Calculated properties

Crystal, Symmetry, System, Method, Remark, Calculated VBM–CBM gap [eV], expt.
triclinic AlGaIn4P4Sb2, #1, on the lattice of In4AlGaAs4Sb2, HSE06, -, 0.44, -
tetragonal CdMg5O8Zn2, #123, at 2.5 GPa, LMBJ, -, 2.90, -
monoclinic Cs2H5Rb3, #12, -, DD-r²SCANH, -, 5.29, -
rhombohedral AlAuSe2, #166, -, HSE03+SOC, -, 1.69, -
monoclinic AuCsKP, #11, at 2 GPa, B3LYP, -, 1.82, -
MgCd2Zn2Te5, R3m, -, r²SCAN0, -, 2.83, -
1T-titanium diselenide, -, +1.2% uniaxial strain along [11-20], N12-SX, -, 0.00, "unstrained TiSe2 (1T, normal state (1x1x1), P-3m1): band gap = 0.08 eV (300 K, ARPES)"
tetragonal CdHfN2, #141, -, HSE06, -, 1.57, -
rhombohedral AsCdISr, #166, -2% biaxial strain in the (0001) plane, LDA, -, 0.75, -
cubic Fe2MnSn, #225, -, HLE17, not the ground state, 0.00, -
trigonal Hf3S4Se2, #156, -, GW (G₀W₀@HSE06), -, 1.79, -
tetragonal iridium oxide, #136, "+2% uniaxial strain along [100], other dimensions held", HSE06, -, 0.00, "unstrained IrO2 (rutile, P42/mnm): band gap = 0 eV (metallic, no gap)"
cubic HfMg6O8, #225, -, DD-RSH-CAM, -, 8.25, -
monoclinic LaLuNb2O8, #8, -, HSE06, -, 4.33, -
tetragonal Nb4Si4TaTi, #83, -0.5% biaxial strain in the (001) plane, r²SCAN, -, 0.00, -
monoclinic BaCa2O6Sr3, #12, -, HSE06, -, 4.07, -